Computed values

Calculations on InTaS3I (space group Pca21) with r2SCAN+rVV10 yield a volume of 27.9 Å³ per atom.
Calculations on TbCuZn (space group Imm2) with PBE yield a volume of 19.1 Å³ per atom.
Calculations on ZrFeBe2 (space group R-3m) with r²SCAN yield a volume of 12.6 Å³ per atom.
With PBE, we obtain for TaFeB (space group P-62m) a volume of 11.0 Å³ per atom.
Calculations on Ce3Si5P (space group P-62m) with PBE yield a volume of 19.6 Å³ per atom.
With r2SCAN+D3, we obtain for BiAuSCl2 (space group Cmcm) a volume of 24.0 Å³ per atom.
With r²SCAN, we obtain for CaSO4·2H2O (space group C2/c) a volume of 10.2 Å³ per atom. As measured, it has a volume of 10.32 Å³/atom (320 K, diffraction).
With PBE, we obtain for CaNiAl3Si (space group Cmcm) a volume of 17.2 Å³ per atom.
With r²SCAN, we obtain for CsNiO2 (space group I4/mcm) a volume of 17.1 Å³ per atom.
With r2SCAN+rVV10, we obtain for Cs3NiO4 (space group I-42m) a volume of 23.3 Å³ per atom.
Calculations on B9O (space group Cmcm) with r²SCAN yield a volume of 7.3 Å³ per atom.
With r²SCAN, we obtain for Li3MnFe4O8 (space group P-42m) a volume of 9.2 Å³ per atom.
With rev-vdW-DF2, we obtain for Cs2AgAuBr6 (space group I4/mmm) a volume of 33.4 Å³ per atom.
Calculations on La2Pt3Zn14 (space group R-3m) with r²SCAN yield a volume of 16.6 Å³ per atom.
Calculations on MnAlF5 (space group Cmcm) with PBE yield a volume of 12.6 Å³ per atom. As measured, it has a volume of 12.03 Å³/atom (diffraction).
Calculations on K3Br3F10 (space group Cmmm) with PBE yield a volume of 27.5 Å³ per atom.
With r2SCAN+rVV10, we obtain for ordered Cs0.5Li0.5BeAs (space group P-3m1) a volume of 20.3 Å³ per atom.
With PBE, we obtain for LiSm2AuO6 (space group P21/c) (spin-restricted) a volume of 12.3 Å³ per atom.
With r2SCAN+D4, we obtain for Ge2Sb2Te2Se3 (space group P-3m1) a volume of 27.4 Å³ per atom.
Calculations on U3BC3 (space group Cmcm) with r²SCAN yield a volume of 14.2 Å³ per atom.
With r²SCAN, we obtain for manganese monophosphide (space group P-6m2) a volume of 14.7 Å³ per atom. In the lab, MnP (Pnma) shows a volume of 12.34 Å³/atom (diffraction).
With r2SCAN+rVV10, we obtain for Cs3KHgSe3 (space group Cc) a volume of 40.0 Å³ per atom.
Calculations on Rb2In3Sb3Te (space group Cm) with r2SCAN+rVV10 yield a volume of 37.3 Å³ per atom.
Calculations on PtCu2Zn5 (space group I4/mmm) with r²SCAN yield a volume of 13.2 Å³ per atom.